Formula, Symmetry, Case, experimental value, Method, Remark, Result
Sc2InGaO6, "Cm, No. 8", -, -, DFT-r2SCAN, -, electron band mass 0.46 mₑ
Cd2Zn3S5, "R3m, No. 160", "+3.6% biaxial strain in the (0001) plane, other dimensions held", -, DFT-PBEsol, -, electron band mass 0.13 mₑ
Ta5NbN6, "R3, No. 146", at 6 GPa, -, DFT-PBEsol, -, volume 13 Å³/atom
CaTiO3, "R3m, No. 160", -, "CaTiO3 (orthorhombic perovskite, Pnma): band gap 3.5 eV", DFT-PBEsol, -, computed energy gap 2.3 eV
δ-TiH2, Fm-3m, -, -, DFT-r2SCAN, doubtful: the cell is unstable against strain in DFT, C11 92.66 GPa; C12 177.3 GPa; C44 -50.02 GPa
SeS, "P1, No. 1", P1 order with 33% unlike pairs, SeS (phase not stated): density 3.2 g/cm³, PBE+D3(BJ), -, density ρ 3.884 g/cc; mean nearest-neighbor separation 2.206 Å; lattice parameter b 6.316 Å; unit cell dimension c 6.316 Å
InGaAlN3, "P3m1, No. 156", +2.4% uniaxial strain along [11-20], -, DFT-PBEsol, -, volume 13 Å³/atom
V3B4, "Immm, No. 71", -, -, DFT-r2SCAN, -, "near-Fermi-level density of states (DOS, window half-width ≈ 0.2 eV) 0.385 states/eV per atom"